Calculated properties

1. Au2HgSiS3Te (space group Cm, no. 8): r²SCAN+D3(BJ)-ATM (remark: doubtful: it relaxed to a cell whose proportions differ from the given one's by over 8%) volume 24 Å³/atom
2. SiS2 (space group Pna21): LDA volume 20 Å³/atom; vs observed: SiS2 (I-42d): volume = 21.34 Å³/atom (diffraction)
3. RhPSe (space group P213, no. 198), under an applied pressure of 10 GPa: HSE06 volume 15 Å³/atom
4. MgTiIrGa (space group F-43m): PET-OMAD-S (machine-learned potential) volume 15 Å³/atom
5. SnSi3 (space group Pmma, no. 51), [001] axis strained uniaxially by -3%: rMS-RPBEl volume 23 Å³/atom
6. ZnPbP2 (space group I-42d, no. 122): PET-MAD-S 1.6 (machine-learned potential) volume 24 Å³/atom
7. NiPt2Ag3Bi6 (space group R-3, no. 148): HSEsol volume 23 Å³/atom
8. FrTl2NbSe3S (space group Cm): r2SCAN volume 35 Å³/atom